{"compound": "perovskite OsNaO3", "experiment": "bulk modulus = 152 GPa (orthorhombic perovskite, synchrotron XRD compression to 41 GPa)", "method": "r2SCAN+D4", "K_0 [GPa]": 169}